CrAu4 [C2/m] (+1.5% biaxial strain in the (001) plane) was studied in DFT-HSE06, where its density of states within about 0.4 eV of the Fermi level equals 0.262 states/eV per atom, its largest spin moment on one atom equals 4.114 μB, its energy relative to the unstrained cell equals 3.437 meV/atom and its mean in-plane stress, positive in tension equals 2.166 GPa. As measured, unstrained CrAu4 (Au4X structure, I4/m) has an ordered moment of 3.2 μB (for Cr, literature magnetic measurement).
Within DFT-r2SCAN, Y2MnZnC [P4/mmm] is found to have a density of states within about 0.4 eV of the Fermi level of 0.634 states/eV per atom, a spin polarisation near the Fermi level of 4.11 % and a largest spin moment on one atom of 3.222 μB.
Within DFT-HSE06, HfPt2Ni [P4/mmm] is found to have a density of states within about 0.4 eV of the Fermi level of 0.141 states/eV per atom.
Ta4AlGe [I422] was studied in DFT-r2SCAN, where its density of states within about 0.4 eV of the Fermi level equals 0.568 states/eV per atom.
Sc4Pd4Ag3Au [Imm2] was studied in DFT-r2SCAN, where its density of states within about 0.4 eV of the Fermi level equals 0.511 states/eV per atom, its highest zone-centre vibration of the computed cell equals 240.9 cm⁻¹ and its energy of mixing from ScPdAg and ScPdAu in the I4mm structure equals -4.563 meV/atom.
Within DFT-HSE06, Sr8Pt2PdAu [P-1] is found to have a density of states within about 0.4 eV of the Fermi level of 0.508 states/eV per atom, a highest zone-centre vibration of the computed cell of 123.0 cm⁻¹ and an energy of mixing from Sr4PtPd and Sr4PtAu in the C2/m structure of -0.011 meV/atom.
Within optB86b-vdW, Mg2Au2Al [C2/m] is found to have a density of states within about 0.4 eV of the Fermi level of 0.296 states/eV per atom.
Within DFT-r2SCAN, Y2AsO2 [I4/mmm] is found to have a density of states within about 0.4 eV of the Fermi level of 0.175 states/eV per atom and a highest zone-centre vibration of the computed cell of 640.1 cm⁻¹.
Pd6In3Ti2Ga [Cmmm] was studied in HSE12s, where its density of states within about 0.4 eV of the Fermi level equals 0.336 states/eV per atom.
Within DFT (LDA), KTiF2Br2 [P4/mmm] is found to have a density of states within about 0.4 eV of the Fermi level of 0.421 states/eV per atom, a spin polarisation near the Fermi level of 92.97 % and a largest spin moment on one atom of 0.912 μB.
Within DFT-PBEsol, TaNb2Ru3Ni3Cu3 [P-1] is found to have a density of states within about 0.4 eV of the Fermi level of 0.392 states/eV per atom, a shear modulus (Hill average) of 107.1 GPa, a Young's modulus (Hill average) of 279.6 GPa, a highest zone-centre vibration of the computed cell of 263.0 cm⁻¹, an energy of mixing from NbRuNiCu and TaRuNiCu in the Pmmm structure of 0.121 meV/atom and a Poisson's ratio (Hill average) of 0.305.
Within HISS, La2Y2PSbBi2 [P2/m] is found to have a density of states within about 0.4 eV of the Fermi level of 0.091 states/eV per atom, a highest zone-centre vibration of the computed cell of 225.8 cm⁻¹ and an energy of mixing from La4PSbBi2 and Y4PSbBi2 in the P2/m structure of 25.46 meV/atom.
Within BEEF-vdW, NbPd3 [Fmmm] is found to have a density of states within about 0.4 eV of the Fermi level of 0.558 states/eV per atom.
Within DFT (LDA), Ti3Co2Ag [P4/mmm] is found to have a density of states within about 0.4 eV of the Fermi level of 1.391 states/eV per atom and a largest spin moment on one atom of 0.000 μB.
Within DFT-PBEsol, CaPtGeSi2 [Fmm2] is found to have a density of states within about 0.4 eV of the Fermi level of 0.286 states/eV per atom.
cubic vanadium carbide was studied in DFT-r2SCAN, where its density of states within about 0.4 eV of the Fermi level equals 0.543 states/eV per atom, its shear modulus (Hill average) equals 232.3 GPa, its Young's modulus (Hill average) equals 561.7 GPa, its elastic constant C11 equals 671.2 GPa, its elastic constant C12 equals 146.8 GPa and its elastic constant C44 equals 214.3 GPa. In experiments on VC (Fm-3m), the shear modulus is 157 GPa (298 K) and the Young's modulus is 430 GPa (polycrystal, ultrasonic).